Simulation summary

| Compound | Symmetry | System | Theory | Remark | Result | experimental value |
|---|---|---|---|---|---|---|
| Sc2Ni2Sn | P4/mbm, tetragonal | (100) face, 7.0 Å thick film | DFT (r2SCAN) | - | E_vac − EF 3.45 eV | - |
| Li6MgCl8 Suzuki phase | - | - | DFT (PBEsol) | - | cell parameter a 10.19 Å | - |
| TiSiO4 (titanium orthosilicate) | Cmmm, orthorhombic | (100) face, 6.3 Å thick film | PBEsol+U | doubtful: it includes the strain energy of another functional's geometry | specific surface energy 0.72 J m⁻² | - |
| rock-salt lutetium bismuthide | Fm-3m, cubic | - | revPBE | - | DOS near EF (about ±0.2 eV) 0.146 states/eV per atom | - |
| ZrSnS4 | C2/m, monoclinic | nanosheet, 2L | DFT-LDA | - | ionisation energy 6.50 eV | - |
| InAlP2 | P3m1, trigonal | - | PBE+D4 | - | calculated widest DOS gap near the Fermi level EF 1.396 eV; calculated gap between the highest occupied and lowest unoccupied levels 1.396 eV | In0.5Al0.5P (zincblende random alloy, F-43m): smallest direct gap = 2.6 eV (film, low-temperature optical absorption) |
| Hf2GeN2O3 | Cmc21, orthorhombic | - | r2SCAN+rVV10 | - | electron band mass 1.07 m₀ | - |
| Fe (iron) | Fm-3m, cubic | - | DFT (PBEsol) | doubtful | cell parameter a 3.403 Å | a = 3.591 Å (γ, fcc, 295 K) |
| B2 MgAu | Pm-3m | neutral Mg vacancy, 32-atom cell | DFT (PBEsol) | doubtful | DOS near EF (about ±0.4 eV) 0.300 states/eV per atom | - |
| Sc3CoC4 | Immm, orthorhombic | (100) face, 6.8 Å thick film | PW91 | - | E_vac − EF 2.93 eV | - |
| Nb4Te3SSe4 | - | nanosheet | DFT (PBE) | doubtful | E_vac − EF 4.94 eV | - |
| Rh2As | Fm-3m, cubic | neutral Rh self-interstitial (Rh_i), 24-atom simulation cell, As-rich chemical potentials | DFT (r2SCAN) | doubtful | defect formation enthalpy ΔHf 3.13 eV | - |